HSE06@PBE gives the neutral Se vacancy in tetragonal thallium indium diselenide [I4/mcm, no. 140] (32-atom cell) a calculated largest energy gap near the Fermi level of 0.975 eV and a calculated E_LUMO − E_HOMO of 0.975 eV. As measured, undoped TlInSe2 (I4/mcm) has a band gap of 1.12 eV (thermal gap from electrical transport).
DFT-HSE06 gives Mn at the Li position (2-fold site) in alpha-lithium nitride (under +1% of biaxial strain in the (0001) plane, 1 in 24) a calculated largest energy gap near the Fermi level of 0.982 eV, a calculated E_LUMO − E_HOMO of 0.982 eV, a net spin magnetisation per cell of 4 μB and a largest local magnetic moment (spin contribution) of 3.795 μB. When undoped Li3N (P6/mmm) is measured, the band gap is 2.2 eV (300 K).
DFT-PBE predicts that Al5GaN4P2 [P31m, no. 157] has a calculated largest energy gap near the Fermi level of 1.004 eV and a calculated E_LUMO − E_HOMO of 1.004 eV.
DFT-HSE06 predicts that As at the Se position in MoSSe [P-6m2, no. 187] (1 in 8) has a calculated largest energy gap near the Fermi level of 0.491 eV and a calculated E_LUMO − E_HOMO of 0.000 eV. As measured, MoSSe (P3m1) has an optical gap of 1.78 eV (film, 1 layer, 0 K, photoluminescence of the neutral exciton).
HSE06@PBE predicts that zirconia [P42/nmc, no. 137] (under -1.2% of biaxial strain in the (001) plane) has a calculated largest energy gap near the Fermi level of 6.152 eV and a calculated E_LUMO − E_HOMO of 6.152 eV. In the lab, unstrained ZrO2 (tetragonal, P42/nmc) shows a band gap of 5.8 eV.
DFT-PBE predicts that LaAgTa2O7 [I-4m2] has a calculated largest energy gap near the Fermi level of 1.685 eV and a calculated E_LUMO − E_HOMO of 1.685 eV.
DFT-r2SCAN gives a neutral Cu interstitial in ThOS [P4/nmm] (24-atom cell) a calculated largest energy gap near the Fermi level of 1.176 eV and a calculated E_LUMO − E_HOMO of 0.000 eV. In experiments on undoped ThOS (P4/nmm), the band gap is 2.22 eV (single crystal, single-crystal optical absorption).
HSE06@PBE gives InGa2Al5N8 [P-42m, no. 111] a calculated largest energy gap near the Fermi level of 3.605 eV and a calculated E_LUMO − E_HOMO of 3.605 eV.
PBE0 predicts that C at the N position in Li5NCl2 [R-3m, no. 166] (1 in 4) has a calculated largest energy gap near the Fermi level of 1.460 eV, a calculated E_LUMO − E_HOMO of 0.000 eV, a net spin magnetisation per cell of 1 μB and a largest local magnetic moment (spin contribution) of 0.374 μB.
PBE0 gives Ce substituting for Si (site 1 of 2) in α-Si3N4 [P31c] (1 in 12) a calculated largest energy gap near the Fermi level of 4.262 eV and a calculated E_LUMO − E_HOMO of 4.262 eV. In experiments on undoped Si3N4 (P31c), the optical gap is 5.6 eV (powder, diffuse reflectance edge).
GFN1-xTB (tight binding) predicts that As at the S position (site 3 of 5) in Mo4S5Se3 [P3m1, no. 156] (20% As) (remark: doubtful: it relaxed to a cell whose proportions differ from the given one's by over 8%) has a calculated largest energy gap near the Fermi level of 0.448 eV and a calculated E_LUMO − E_HOMO of 0.000 eV.
DFT-HSE06 gives Ga2AlN2P [Cm, no. 8] a calculated largest energy gap near the Fermi level of 0.413 eV and a calculated E_LUMO − E_HOMO of 0.413 eV.